Computed values

According to r²SCANh, K2LiLuP2 (Ibam) has a theoretical electronic band gap of 2.28 eV.

At the HSE06 level, Tl2PtF6 (No. 164) shows a theoretical electronic band gap of 3.92 eV.

According to HSE06, Ba2CaUO6 (R-3) has a theoretical electronic band gap of 4.14 eV.

At the HSE06 level, Al2SeS2 (C2/c) shows a theoretical electronic band gap of 2.90 eV.

According to r2SCAN, ThMn3Al2 (P6/mmm) has a theoretical electronic band gap of 0.00 eV.

At the r²SCAN+rVV10 level, SiCl2F2 (No. 43) shows a theoretical electronic band gap of 6.73 eV.

At the HSE06 level, TlOH (No. 4) shows a theoretical electronic band gap of 2.03 eV.

In the lab, Ni (Fm-3m) shows a band gap of 0 eV (a metal, no gap). At the PBE level, hexagonal close-packed Ni shows a theoretical electronic band gap of 0.00 eV.

At the r2SCAN level, KNaGa2H6 (No. 163) shows a theoretical electronic band gap of 3.75 eV.

According to HSE06, Cs3TlBr4 (I41/amd) has a theoretical electronic band gap of 4.81 eV.

Experimentally, AgAlS2 (chalcopyrite, I-42d) has a band gap of 3.13 eV. According to HSE06, AgAlS2 (No. 156) has a theoretical electronic band gap of 2.90 eV.

According to r2SCAN, K2SrSnI6 (R3) has a theoretical electronic band gap of 3.51 eV.

At the r²SCAN+rVV10 level, Ca2BeP2 (No. 72) shows a theoretical electronic band gap of 1.09 eV.

According to HSE06, Li2Mg(CO3)2 (R-3) has a theoretical electronic band gap of 6.60 eV.

In the lab, P2Te2O9 (Cc) shows a band gap of 4.3 eV. At the HSE06 level, P2Te2O9 (Cc) shows a theoretical electronic band gap of 5.09 eV.

At the r2SCAN level, RbPt4Tl (No. 65) shows a theoretical electronic band gap of 0.00 eV.

According to HSE06, CdV2O6 (No. 64) has a theoretical electronic band gap of 4.18 eV.

According to HSE06, FeGaS3 (Cm) has a theoretical electronic band gap of 2.07 eV.

In experiments on CsSb (P212121), the band gap is 0.8 eV. According to HSE06 with spin-orbit coupling, CsSb (No. 152) has a theoretical electronic band gap of 1.37 eV.

At the r2SCAN level, Rb2LiMoCl6 (No. 187) shows a theoretical electronic band gap of 2.39 eV.

According to HSE06, CsKNiAs2 (No. 63) has a theoretical electronic band gap of 1.42 eV.

According to r²SCANh, CaBe2N2 (No. 140) has a theoretical electronic band gap of 3.62 eV.

At the r²SCANh level, Ra2SrTeF4 (No. 123) shows a theoretical electronic band gap of 3.30 eV.

At the r²SCAN+rVV10 level, Hf3Te4S2 (No. 156) shows a theoretical electronic band gap of 0.00 eV.